ZrMo5 in #123
functional: PBEsol
DOS within ~0.2 eV of EF: 0.592 states/eV per atom
Voigt–Reuss–Hill shear modulus: 99.17 GPa
Hill-averaged Young's modulus: 260.2 GPa
single-crystal elastic constant C11: 421.0 GPa
single-crystal elastic constant C12: 145.5 GPa
single-crystal elastic constant C13: 143.5 GPa

AlB2-type ZrB2
functional: PET-MAD-S 1.6 (machine-learned potential)
V/N: 10.3 Å³/atom
measured: volume 10.18 Å³/atom (diffraction)

Ta7Mo in #65, biaxially strained by -1.6% in the (010) plane
functional: r2SCAN
distance from Mo to its farthest first-shell neighbor: 2.779 angstrom
out-of-plane strain normal to (010): 1.829 %

NaHf2N3 in #164
functional: PBEsol
lowest zone-center optical phonon frequency (negative if imaginary): 71.73 cm-1

BeCdSi2P4 in #82
functional: PBEsol
bulk modulus B0: 89 GPa

NaICl2 in C2/c, +1% biaxial strain in the (001) plane
functional: PBEsol
E_strained − E_unstrained: 0.307 meV per atom
⟨σ∥⟩ (tension positive): 0.161 GPa

CsCdInBr2Cl4 in C2
functional: DD-r2SCANH
calculated minimum direct energy gap: 6.437 eV

Ge2Sn5Si in #35, biaxially strained by +1.5% in the (001) plane
functional: PBEsol
remark: without LO-TO splitting
ω_max(Γ): 325 cm-1

Cu2HgPbS4 in #121, biaxially strained by +2% in the (001) plane
functional: HSE06
V/N: 22.5 Å³/atom

Sc2S3 in #148
functional: HSE06
calculated band-gap energy: 2.44 eV
measured: Sc2S3 (Fddd): band gap 2.8 eV

TiNbGe4 in #22
functional: PBEsol
calculated band-gap energy: 0.00 eV

Cs2OsO2Br4 in #12
functional: HSE06
calculated band-gap energy: 3.13 eV

Zn5S3SeTe in #160, biaxially strained by +3% in the (10-10) plane
functional: PET-OMat-S (machine-learned potential)
V/N: 23.5 Å³/atom

CaZrIr2Al in #119
functional: HSE12s
calculated band-gap energy: 0.00 eV

Ba2Cu2STeSe in #8, biaxially strained by -1% in the (001) plane
functional: PET-MAD-S 1.6 (machine-learned potential)
remark: without LO-TO splitting
ω_max(Γ): 269 cm-1

HgTe in #136
functional: SevenNet-0 (machine-learned potential)
remark: without LO-TO splitting
ω_max(Γ): 127 cm-1
measured: HgTe (zinc blende, F-43m): highest zone-centre phonon 116 cm⁻¹ (film, 1.5 K, resonant Raman scattering)